DFT results

## PdCrF$_{6}$ in P-1, #2
r2SCAN+U results
theoretical electronic band gap: 0.79 eV

## VO in P6$_{3}$/mmc, #194
r2SCAN+U results
theoretical electronic band gap: 2.45 eV

## CsAuS in Cmcm
G0W0 with spin-orbit coupling results
theoretical electronic band gap: 3.29 eV

## LiYbSi$_{2}$O$_{6}$ in C2/c, #15
DFT (r2SCAN) results
theoretical electronic band gap: 1.07 eV

## MnBO$_{3}$ in C2/c, #15
hybrid DFT (HSE06) results
theoretical electronic band gap: 2.70 eV

## La$_{2}$Ir$_{5}$PbB$_{2}$ in P4/mbm, #127
DFT (r2SCAN) results
theoretical electronic band gap: 0.00 eV

## BiCuS$_{2}$ in Cmc2$_{1}$, #36
r2SCAN+rVV10 results
theoretical electronic band gap: 0.78 eV
measured: BiCuS2 (Pnma): band gap 1.65 eV (approximate value)

## BaPb2F6 in P-6
HSEsol results
theoretical electronic band gap: 5.23 eV

## YFe$_{8}$Si$_{4}$ in I4/mmm, #139
DFT (r2SCAN) results
theoretical electronic band gap: 0.00 eV

## KHgScO3 in P-1
hybrid DFT (HSE06) results
theoretical electronic band gap: 3.78 eV

## HgCl$_{2}$ in Cmc2$_{1}$, #36
hybrid DFT (HSE06) results
theoretical electronic band gap: 4.01 eV
measured: HgCl2 (Pnma): band gap 4.4 eV

## Li$_{2}$Pd$_{5}$F$_{12}$ in C2/m, #12
DFT (r2SCAN) results
theoretical electronic band gap: 1.32 eV

## elpasolite Cs$_{2}$NaScF$_{6}$ in Fm-3m, #225
r2SCAN0 results
theoretical electronic band gap: 10.80 eV

## Cs$_{3}$SnF$_{5}$ in Cm, #8
hybrid DFT (HSE06) results
theoretical electronic band gap: 5.11 eV

## KSbP$_{2}$Se$_{6}$ in P2$_{1}$, #4
r2SCAN+rVV10 results
theoretical electronic band gap: 2.08 eV

## Cs$_{2}$CdTiTe$_{4}$ in I-42m, #121
hybrid DFT (HSE06) results
theoretical electronic band gap: 2.24 eV

## NaLi$_{3}$Cl$_{4}$ in R-3m, #166
HSEsol results
theoretical electronic band gap: 7.21 eV

## KInS$_{2}$ in I-42d, #122
hybrid DFT (HSE06) results
theoretical electronic band gap: 2.91 eV

## AgRhF$_{4}$ in P-42$_{1}$m, #113
hybrid DFT (HSE06) results
theoretical electronic band gap: 2.92 eV

## CsPt2Se3 in R-3m
DD-r2SCANH with spin-orbit coupling results
theoretical electronic band gap: 1.65 eV

## beta-LiAsSe$_{2}$
hybrid DFT (HSE06) results
theoretical electronic band gap: 1.28 eV
measured: optical gap 1.06 eV (at an unstated temperature)

## CuCoO$_{3}$ in R-3, #148
r2SCAN+U results
theoretical electronic band gap: 1.01 eV

## Cs2AgNbSe4 in I-4
hybrid DFT (HSE06) results
theoretical electronic band gap: 1.81 eV

## LiBe$_{2}$O$_{2}$F in Cmc2$_{1}$, #36
hybrid DFT (HSE06) results
theoretical electronic band gap: 8.50 eV

## PbPt2I6 in C2/m
hybrid DFT (HSE06) results
theoretical electronic band gap: 1.85 eV

## TlAs$_{2}$O$_{6}$ in P-31m, #162
hybrid DFT (HSE06) results
theoretical electronic band gap: 2.07 eV

## TlCdCrF5 in Pmmm
r2SCAN+U results
theoretical electronic band gap: 2.77 eV

## TaPtIn in F-43m, #216
hybrid DFT (HSE06) results
theoretical electronic band gap: 1.48 eV

## NaTl$_{2}$Cl$_{3}$ in I4/mmm, #139
DD-r2SCANH with spin-orbit coupling results
theoretical electronic band gap: 4.36 eV

## Sr$_{6}$Bi$_{2}$AsN in Fm-3m, #225
r2SCAN+rVV10 results
theoretical electronic band gap: 0.59 eV

## CaCd(CO$_{3}$)$_{2}$ in R32, #155
hybrid DFT (HSE06) results
theoretical electronic band gap: 5.37 eV

## Ba$_{20}$Er$_{9}$NbO$_{36}$ in P-3, #147
DFT (r2SCAN) results
remark: 4f levels left out
theoretical electronic band gap: 3.21 eV